NaBa4Sb3O12 (Im-3m)
functional: r²SCAN+D3
remark: of the electrons alone, at long wavelengths
refractive index: 1.99
birefringence: 0.000

HgIn2Te4 (I-42m)
functional: r²SCAN+rVV10, corrected for spin-orbit coupling
heat of formation: -0.4 eV per atom

gadolinium aluminate perovskite
functional: PBE+D3
computed smallest direct band-gap energy E_g,dir: 3.43 eV
experimental value: optical gap = 7.08 eV (host exciton energy)

Br2CuO2Sr2 (I4/mmm)
functional: revPBE
remark: it relaxed far from the starting structure
lattice parameter a: 4.026 Å
lattice parameter c: 23.610 Å
experimental value: a = 3.991, c = 17.136 Å (single crystal, single-crystal X-ray diffraction)

elpasolite cesium sodium iron chloride
functional: PBEsol, harmonic, on the crystal relaxed again in that
highest zone-centre mode frequency (LO/TO splitting included): 287 1/cm

B11Ba4FO20 (Cmc21)
functional: r²SCANh
heat of formation: -2.9 eV per atom

rhombohedral potassium iodate (R3m)
functional: revPBE
remark: it relaxed far from the starting structure; of the electrons alone, at long wavelengths
refractive index: 1.70
birefringence: 0.109
experimental value: KIO3 (monoclinic): refractive index = 1.828 (single crystal, at 589 nm, middle principal value)

hexagonal lanthanum(III) bromide
functional: PBEsol
lattice parameter a: 7.929 Å
lattice parameter c: 4.447 Å
experimental value: a = 7.971, c = 4.522 Å